Simulation summary

Calculations on Nd3SrN in Pm-3m with HISS yield a theoretical bandgap of 0.00 eV.
Calculations on Ag2CdGeS2TeSe in P1 with MS2 yield a theoretical bandgap of 0.37 eV.
With LDA+U, we obtain for Mg2HgZn2Se5 in I-4m2 (at 2 GPa) a theoretical bandgap of 1.10 eV.
With WC, we obtain for Cd5Se3Te2 in Immm a theoretical bandgap of 0.00 eV. Experimentally, CdSe0.6Te0.4 (hexagonal, P63mc) has a band gap of 1.55 eV (film, optical absorption).
With PBEsol, we obtain for RbK2ReO4 in I-4 (+0.8% biaxial strain in the (001) plane) a theoretical bandgap of 2.04 eV.
Calculations on CdGaAsSe in R3m with mBEEF yield a theoretical bandgap of 0.52 eV.
Calculations on Ag2N2C2SO in Pm with DD-r²SCANH yield a theoretical bandgap of 4.18 eV.
With HISS, we obtain for In2NP in Pmc21 a theoretical bandgap of 0.65 eV.
Calculations on Cs2KRbCa4Sb4 in I4mm (-1% uniaxial strain along [100]) with LDA yield a theoretical bandgap of 1.43 eV.
Calculations on NaSrSeCl in R3m with LDA yield a theoretical bandgap of 2.59 eV.
With r2SCAN, we obtain for SnPbMg2SeTe3 in Pm a theoretical bandgap of 1.32 eV.
With HSE06, we obtain for GeSn2Te3 in C2/m a theoretical bandgap of 0.30 eV.
With BEEF-vdW, we obtain for beta1-Ni3Si (+6.75% shear strain between [110] and [001]) a theoretical bandgap of 0.00 eV. When unstrained Ni3Si (Pm-3m) is measured, the band gap is 0 eV (metallic, no gap).
With OFR2, we obtain for Ga2AlPSb2 in I-4m2 (on the lattice of Ga2AlAsSb2) a theoretical bandgap of 0.00 eV.
Calculations on chalcopyrite AgAlTe2 with HSE06 yield a theoretical bandgap of 2.07 eV. In experiments on it, the band gap is 2.27 eV (300 K, room-temperature measurement quoted from Tell et al.).
Calculations on MgS in R3m with HSE06 yield a theoretical bandgap of 4.53 eV.
With HSE06, we obtain for Mg2Zn2Se3Te in Cm a theoretical bandgap of 1.19 eV.
With r²SCAN+D3(BJ), we obtain for Ga5P2As3 in I-4m2 (on the lattice of In5P2As3) a theoretical bandgap of 0.00 eV. In experiments on unstrained GaAs0.6P0.4 (alloy, F-43m), the band gap is 1.91 eV (300 K).
With HSE06, we obtain for GaAl2P3 in P3m1 (-3.6% biaxial strain in the (0001) plane) a theoretical bandgap of 1.84 eV.
With r2SCAN, we obtain for In4As3P in Cm a theoretical bandgap of 0.34 eV.
With MS-B86bl, we obtain for Cd2Hg3Se5 in R3m a theoretical bandgap of 0.00 eV.
Calculations on MgZnO2 in R3m (-3% uniaxial strain along [11-20]) with SCAN yield a theoretical bandgap of 2.09 eV. Measurements on Mg0.5Zn0.5O (alloy) find a band gap of 4.5 eV (film, metastable solid solution).
Calculations on Sc3GaO6 in P-3m1 (on the lattice of Sc3InO6) with HSE06 yield a theoretical bandgap of 3.60 eV.
Calculations on Cs2SnHgBr6 in R-3 with GW (G0W0 from HSE06) yield a theoretical bandgap of 1.31 eV.
Calculations on Ti3Pt in Pm-3n (+1.5% shear strain between [001] and [110]) with PBEsol yield a theoretical bandgap of 0.00 eV. Measurements on unstrained Ti3Pt (A15, Pm-3n) find a band gap of 0 eV (a metal, no gap).
With TM, we obtain for Ge3S2Se2Te2 in P3m1 (on the lattice of Sn3S2Se2Te2) a theoretical bandgap of 0.00 eV.
Calculations on V2Pd in P4/nmm (at 2 GPa) with HSE12s yield a theoretical bandgap of 0.00 eV.
Calculations on CuAg3Si2Se6 in P1 with HSE06 yield a theoretical bandgap of 1.57 eV.
Calculations on GaCl2I in P-1 (at 2 GPa) with M06 yield a theoretical bandgap of 4.76 eV.
Calculations on trigonal BaSi2 in P-3m1 (-0.75% biaxial strain in the (10-10) plane) with r2SCAN yield a theoretical bandgap of 0.00 eV. In experiments on unstrained BaSi2 (Pnma), the band gap is 1.24 eV (diffuse reflectance).
With HSE06, we obtain for thortveitite-type In2Ge2O7 in C2/m (+1% biaxial strain in the (001) plane) a theoretical bandgap of 3.80 eV. In experiments on unstrained In2Ge2O7 (C2/m), the band gap is 4.43 eV.
With r²SCAN+SOC, we obtain for ZrTa2NbSi2 in Cm a theoretical bandgap of 0.00 eV.